rock salt HfN in Fm3̄m, No. 225 by r2SCAN+rVV10 => bulk modulus K 289 GPa; vs expt.: bulk modulus = 306 GPa (rock salt, from single-crystal elastic constants)
(130)-oriented orthorhombic AlGd surface in Pbcm, No. 57 by r2SCAN => γ_surf 1.22 J/m^2
Ca2Zr4Ru3O2 in I4/mmm by r2SCAN => magnetization M 0.00 μ_B/atom
tetragonal AlLaO₆SrTi in P4mm, No. 99 by r2SCAN => theoretical band gap 2.16 eV
tetragonal Ag₂Ca₅Sb in I4/mcm, No. 140 by r2SCAN+rVV10 => bulk modulus K 36 GPa
monoclinic Nb₆O₁₆Sr in Cm, No. 8 by r2SCAN => bulk modulus K 150 GPa
(111)-oriented cubic Br₂Ca surface in Pa3̄, No. 205 by r2SCAN+rVV10 => γ_surf 0.33 J/m^2
tetragonal GaS in P4₂/m, No. 84 by r2SCAN+rVV10 => E_f -0.73 eV atom⁻¹; vs expt.: GaS (P63/mmc): formation enthalpy = -210 kJ/mol (298 K)